We ran LDA on CuMg4Si (space group I422, #97) and found that its calculated Eg is 0.00 eV.
When D03 Fe3Ge ((110) in-plane biaxial strain of +3%, no out-of-plane cell relaxation) is calculated with PBEsol+DMFT, the calculated Eg is 0.00 eV.
We ran evGW0@r2SCAN on RbNaCdS2 (space group I-4m2) and found that its calculated Eg is 3.16 eV.
We ran HSE12s+SOC on Ag2LiSi (space group Fm-3m, #225) (constrained to the LiCu2Si lattice) and found that its calculated Eg is 0.00 eV.
When Pb2Cs2Cl5Br (space group Amm2, #38) is calculated with r2SCAN+SOC, the calculated Eg is 1.44 eV.
We ran GW (G0W0@PBEsol) on Pd3Al (space group Pm-3m, #221) and found that its calculated Eg is 0.00 eV.
Experiment gives unstrained MgGeO3 (Pbca) an optical gap of 5.68 eV (polycrystal, 295 K, diffuse reflectance). We ran GW (G0W0@HSE06) on magnesium metagermanate (space group R32, #155) (constrained to the MgSiO3 lattice) and found that its calculated Eg is 7.51 eV.
When WNiF6 (space group R-3, #148) is calculated with HSE06, the calculated Eg is 2.08 eV.
We ran r2SCANh on GaB2P3 (space group P3m1) (+1.6% biaxial strain in the (0001) plane) and found that its calculated Eg is 1.05 eV.
We ran HSE06 on NaAlAsH (space group P63mc) (-2% uniaxial strain along [11-20]) and found that its calculated Eg is 2.63 eV.
We ran HSE06 on Ru2NiAl3 (space group Cmmm) (on the lattice of Ru2PtAl3) and found that its calculated Eg is 0.00 eV.
We ran HISS on GaMg3N (space group Pm-3m, #221) and found that its calculated Eg is 0.00 eV.
We ran HSE06 on Al2Ga4N4SbP (space group Cm, #8) (+3% equibiaxial strain in (100)) and found that its calculated Eg is 0.00 eV.
When AgLaSb2 (P4/nmm) is measured, the band gap is 0 eV (a metal, no gap). When AgLaSb2 (space group P4/nmm, #129) is calculated with HSE06, the calculated Eg is 0.00 eV.
When TlInTe2 (I4/mcm) is measured, the band gap is 0.86 eV (indirect). We ran GW (G0W0@HSE06) on thallium indium ditelluride (space group I-4m2, #119) and found that its calculated Eg is 1.10 eV.
When Cu8NiTi3 (space group P-3m1, #164) is calculated with PBEsol, the calculated Eg is 0.00 eV.
We ran HSE06 on In3CuCo (space group P3m1, #156) (+2% equibiaxial strain in (11-20)) and found that its calculated Eg is 0.00 eV.
We ran LDA on AgSrSCl (space group P4/nmm, #129) and found that its calculated Eg is 1.06 eV.
We ran MN15-L on GaBP2 (space group P3m1, #156) (+3% equibiaxial strain in (0001)) and found that its calculated Eg is 0.65 eV.
We ran rVV10 on OsHBr6 (space group C2/m, #12) (under 2 GPa pressure) (remark: doubtful: the gap is so narrow that the bands may be crossed or inverted) and found that its calculated Eg is 0.12 eV.
We ran r2SCAN on CaBa2SbBr2Cl (space group P4/mmm, #123) (constrained to the Sr2CaSbBr2Cl lattice) and found that its calculated Eg is 0.75 eV.
When CsRbGeBr4 (space group I4mm) (+1% biaxial strain in the (110) plane) is calculated with HSEsol, the calculated Eg is 1.68 eV.
When V2ScN2 (space group Immm, #71) is calculated with r2SCAN, the calculated Eg is 0.00 eV.
Measurements on unstrained TaNO (P21/c) find a band gap of 2.5 eV (approximate value). When β-TaNO (-1% equibiaxial strain in (001)) is calculated with DD-r2SCANH, the calculated Eg is 3.16 eV.
We ran HSE06 on CuCaF6 (space group R-3, #148) (-0.8% equibiaxial strain in (0001)) (remark: doubtful: the run may have ended in a false, metastable or unconverged electronic or spin state) and found that its calculated Eg is 0.00 eV.
We ran MS-B86bl on Ga2Cu4Zr3 (space group P-62m, #189) and found that its calculated Eg is 0.00 eV.
We ran LDA on ZrHfGe2O8 (space group I-4m2, #119) (-3% equibiaxial strain in (100)) and found that its calculated Eg is 4.72 eV.
We ran HSE06 on MgPt5 (space group P4/mmm, #123) (constrained to the Pt5Ag lattice) and found that its calculated Eg is 0.00 eV.
We ran optB86b-vdW on AuAsTe4 (space group C2/m, #12) (+1.5% strain along [100], no Poisson relaxation) and found that its calculated Eg is 0.00 eV.
When AlGaInN3 (space group Cmc21, #36) is calculated with HSE06, the calculated Eg is 2.61 eV.
We ran HSE06 on CuSi2P3 (space group Imm2) (at 9 GPa) and found that its calculated Eg is 0.15 eV.
When InSnSb (space group P3m1) is calculated with HSEsol, the calculated Eg is 0.00 eV.